crystal; space group; case; method; atomic volume [Å3/atom]; experimental value
antifluorite potassium selenide; Fm-3m, #225; at 3 GPa; PBE; 33.8; K2Se (Fm-3m) at ambient pressure: volume 37.69 Å³/atom (diffraction)